DFT results

* GaAl5N6 [Cm], neutral H interstitial, 36-atom cell: LDA calculated maximum gap around the Fermi energy 2.656 eV, calculated HOMO-LUMO energy gap ΔEHL 0.000 eV
* Na3OCl [Pm-3m], P substituting for O, 12.5% P: PBEsol0 (remark: doubtful: the cells may be in different spin or electronic states, so their differences needn't come from the stated change) calculated maximum gap around the Fermi energy 1.994 eV, calculated HOMO-LUMO energy gap ΔEHL 1.994 eV
* ordered Ga0.8Al0.2P [Imm2], neutral vacant P site (next to 2 Al and 2 Ga), periodic cell with 30 atoms: GGA-PBEsol calculated maximum gap around the Fermi energy 0.618 eV, calculated HOMO-LUMO energy gap ΔEHL 0.000 eV
* Mg5S4Se [I-4m2], P substituting for S (site 2 of 2), 25% P: GGA-PBEsol calculated maximum gap around the Fermi energy 1.529 eV, calculated HOMO-LUMO energy gap ΔEHL 0.000 eV
* yttrium titanium aluminum oxide (YTiAl2O6) [R3], Al-site Pb (site 1 of 2), x_Pb = 25%: B3LYP (remark: doubtful: the cells may differ in a second way, such as a distortion that only some of them made, so their differences needn't come from the stated change) calculated maximum gap around the Fermi energy 2.481 eV, calculated HOMO-LUMO energy gap ΔEHL 1.127 eV, max. atomic spin moment ms 0.403 μB
* SnSSe [P6_3mc], biaxially strained by +1.6% in the ordered crystal's own (0001) plane: HSE calculated maximum gap around the Fermi energy 1.185 eV, calculated HOMO-LUMO energy gap ΔEHL 1.185 eV [measured: SnSSe (alloy, P-3m1): band gap 1.59 eV (nanostructure, diffuse reflectance)]
* In2GaAlO6 [R3]: HSE06@PBE calculated maximum gap around the Fermi energy 3.489 eV, calculated HOMO-LUMO energy gap ΔEHL 3.489 eV
* zinc telluride (ZnTe) [F-43m], neutral vacant Te site, periodic cell with 32 atoms: GGA-PBEsol calculated maximum gap around the Fermi energy 1.522 eV, calculated HOMO-LUMO energy gap ΔEHL 1.522 eV [measured: undoped ZnTe (F-43m): band gap 2.26 eV (bulk)]
* Pb6Zn2S3Se5 [Pm]: HSE06@PBE calculated maximum gap around the Fermi energy 1.080 eV, calculated HOMO-LUMO energy gap ΔEHL 1.080 eV
* ordered In0.5Ga0.5P [P3m1], neutral vacant In site, periodic cell with 36 atoms: r²SCAN (remark: doubtful) calculated maximum gap around the Fermi energy 0.947 eV [measured: undoped In0.5Ga0.5P (phase not stated): band gap 1.8 eV]
* Na2MgC2O6 [R-3], Cl substituting for O, 1 in 24: r2SCANh calculated maximum gap around the Fermi energy 3.427 eV, calculated HOMO-LUMO energy gap ΔEHL 3.427 eV, cell spin magnetic moment 1 μB, max. atomic spin moment ms 0.183 μB
* scandium aluminum selenide (ScAlSe3) [P3m1], Al-site Sn, site fraction 1/7: LAK calculated maximum gap around the Fermi energy 1.011 eV, calculated HOMO-LUMO energy gap ΔEHL 0.565 eV
* Ge2SiN4 [Pm], N-site C (site 3 of 8), site fraction 1/16: GGA-PBEsol calculated maximum gap around the Fermi energy 2.006 eV, calculated HOMO-LUMO energy gap ΔEHL 0.557 eV
* zinc-blende ZnS [F-43m]: PBE+D3 calculated maximum gap around the Fermi energy 2.146 eV, calculated HOMO-LUMO energy gap ΔEHL 2.146 eV [measured: band gap 3.8 eV (zincblende, direct)]
* NaLiGe2Si2N6 [Cm], C substituting for N (next to 2 Ge), 16.7% C: HSE06@PBE calculated maximum gap around the Fermi energy 2.229 eV, calculated HOMO-LUMO energy gap ΔEHL 1.792 eV, cell spin magnetic moment 1 μB, max. atomic spin moment ms 0.234 μB
* ordered Sn0.1875Ge0.125Si0.6875 [Cm]: HSE calculated maximum gap around the Fermi energy 0.333 eV, calculated HOMO-LUMO energy gap ΔEHL 0.333 eV
* ordered Zr0.5Ti0.5S2 [P-3m1]: HSE calculated maximum gap around the Fermi energy 1.037 eV, calculated HOMO-LUMO energy gap ΔEHL 1.037 eV
* ordered Ge0.5Si2.5N4 [I-4], neutral antisite Ge on the Si sublattice (site 1 of 2), periodic cell with 56 atoms: r2SCAN+D3(BJ)-ATM (remark: doubtful: the cell isn't fully relaxed) calculated maximum gap around the Fermi energy 4.314 eV, calculated HOMO-LUMO energy gap ΔEHL 4.314 eV
* barium hafnium zirconium oxide (Ba2HfZrO6) [P4/mmm], O-site N (next to 1 Hf and 1 Zr), x_N = 16.7%: SCAN calculated maximum gap around the Fermi energy 2.197 eV, calculated HOMO-LUMO energy gap ΔEHL 0.000 eV
* cubic potassium fluorosilicate, K-site Cs, site fraction 1/8: GGA-PBEsol calculated maximum gap around the Fermi energy 7.452 eV, calculated HOMO-LUMO energy gap ΔEHL 7.452 eV [measured: undoped K2SiF6 (Fm-3m): optical gap 9.6 eV (powder, 7.3 K, exciton peak in synchrotron VUV luminescence excitation spectrum)]
* ordered In0.2Ga0.8N [I-4], N-site Se (next to 4 Ga), site fraction 1/15: r²SCAN calculated maximum gap around the Fermi energy 1.230 eV, calculated HOMO-LUMO energy gap ΔEHL 0.000 eV [measured: In0.2Ga0.8N (alloy, P63mc): band gap 2.66 eV (film, 45 nm, band-edge photoluminescence peak)]
* ZrSiC2 [P6_3mc]: GGA-PBE calculated maximum gap around the Fermi energy 0.687 eV, calculated HOMO-LUMO energy gap ΔEHL 0.687 eV
* w-boron nitride [P6_3mc], neutral Li at an interstitial site, (0001)-oriented, in-plane biaxial strain of +1.5%, supercell size 36 atoms: GGA-PBE calculated maximum gap around the Fermi energy 4.929 eV, calculated HOMO-LUMO energy gap ΔEHL 0.000 eV [measured: undoped BN (phase not stated): band gap 6.4 eV (300 K, indirect)]
* rubidium tantalum oxide (Rb3TaO8) [I-42m]: HSE06@PBE calculated maximum gap around the Fermi energy 5.464 eV, calculated HOMO-LUMO energy gap ΔEHL 5.464 eV